Simulation summary

With r2SCAN, we obtain for a N-on-O substitution (site 2 of 4) in TiLi2Cs2O4 (P-1) (sublattice concentration 1/16) a ΔE_sub of 5.37 eV. With PBEsol, we obtain for FeYGe (I4/mmm) a B0 of 98 GPa. With HSE06, we obtain for the (110) surface of V3Mo (Cmcm) (9.8 Å film) an average DOS within approximately ±0.2 eV of the Fermi level of 0.919 states/eV per atom. Calculations on an ultrathin sheet of GaInSTe (R3m) (3-layer slab) with LDA (remark: doubtful) yield an ionization potential (IP) of 6.11 eV. Calculations on neutral Si on the Ge site in GeSi7 (Pmn2_1) (Si-rich limit, 32-atom supercell) with HSE06 (remark: doubtful: it includes the strain energy of another functional's geometry) yield an energy of formation of -0.01 eV. Calculations on a Se-on-P substitution (next to 1 Al and 3 Ga) in AlGa4P2Sb3 (Cm) (sublattice concentration 1/6) with r2SCAN yield a calculated HOMO-LUMO gap of 0.000 eV. As measured, V2O5 (Pmmn) has an optical gap of 2.11 eV (orthorhombic Pmmn, powder, 300 K, UV-vis diffuse reflectance). With HSE06, we obtain for orthorhombic V2O5 (Pmmn) (remark: doubtful: it relaxed to a cell whose proportions differ from the given one's by over 8%) a calculated widest gap in the density of states around EF of 3.659 eV and a calculated HOMO-LUMO gap of 3.659 eV. With HSE06, we obtain for Sc5PS4 (Immm) an average DOS within approximately ±0.4 eV of the Fermi level of 0.393 states/eV per atom.